First-principles data

Nb-Ir-Ni compound Nb6IrNi (Pm-3)
functional: MACE-MPA-0 (machine-learned potential)
arithmetic mean of the Voigt and Reuss shear moduli: 83.28 GPa
Young's modulus (Voigt–Reuss–Hill average): 219.8 GPa
elastic modulus C11: 352.4 GPa
elastic modulus C12: 129.2 GPa
elastic modulus C44: 68.35 GPa
Poisson's ratio (Hill): 0.320

Sc4Bi2AsTe (Cmmm)
functional: PET-MAD-S 1.6 (machine-learned potential)
arithmetic mean of the Voigt and Reuss shear moduli: 38.68 GPa
Young's modulus (Voigt–Reuss–Hill average): 96.70 GPa
maximum zone-centre vibrational frequency of the computational cell: 235.5 cm⁻¹
mixing energy relative to Sc4Bi3Te and Sc4As3Te in the Cmmm structure: 9.415 meV atom⁻¹
Poisson's ratio (Hill): 0.250
polycrystalline P-wave velocity: 4.196 km/s

ZnGa2O4 (zinc gallium oxide) (Imma)
functional: PBEsol
arithmetic mean of the Voigt and Reuss shear moduli: 80.15 GPa
Young's modulus (Voigt–Reuss–Hill average): 211.4 GPa
Poisson's ratio (Hill): 0.319
polycrystalline P-wave velocity: 6.979 km/s
polycrystalline transverse sound velocity: 3.598 km/s
Debye temperature from elastic constants: 551.3 K
experiment: ZnGa2O4 (Fd-3m): Young's modulus = 227 GPa (polycrystal)

Ga5As4Sb (Imm2)
functional: PET-OMAD-S (machine-learned potential)
arithmetic mean of the Voigt and Reuss shear moduli: 36.21 GPa
Young's modulus (Voigt–Reuss–Hill average): 90.42 GPa
Poisson's ratio (Hill): 0.248
hardness (Vickers, empirical estimate): 5.468 GPa
polycrystalline P-wave velocity: 4.486 km/s
polycrystalline transverse sound velocity: 2.595 km/s

Ag2CuGeS4 (I-4)
functional: PET-OMat-S (machine-learned potential)
arithmetic mean of the Voigt and Reuss shear moduli: 16.71 GPa
Young's modulus (Voigt–Reuss–Hill average): 46.01 GPa
elastic modulus C11: 77.38 GPa
elastic modulus C12: 60.71 GPa
elastic modulus C13: 53.82 GPa
elastic modulus C33: 72.52 GPa

InScO3 (indium scandium oxide) (R3c)
functional: PET-MAD-S 1.6 (machine-learned potential)
arithmetic mean of the Voigt and Reuss shear moduli: 77.67 GPa
Young's modulus (Voigt–Reuss–Hill average): 203.1 GPa
elastic modulus C11: 300.0 GPa
elastic modulus C12: 151.8 GPa
elastic modulus C13: 113.3 GPa
elastic modulus C33: 243.6 GPa

Ti2N2O (I4/mmm)
functional: PBEsol
arithmetic mean of the Voigt and Reuss shear moduli: 43.11 GPa
Young's modulus (Voigt–Reuss–Hill average): 119.8 GPa
elastic modulus C11: 219.6 GPa
elastic modulus C12: 187.1 GPa
elastic modulus C13: 137.2 GPa

Ti-Zr-Rh compound Ti2ZrRh (P4/mmm)
functional: PET-OMat-S (machine-learned potential)
arithmetic mean of the Voigt and Reuss shear moduli: 47.67 GPa
Young's modulus (Voigt–Reuss–Hill average): 126.5 GPa
elastic modulus C11: 171.8 GPa
elastic modulus C12: 116.9 GPa
elastic modulus C13: 85.45 GPa
elastic modulus C33: 181.2 GPa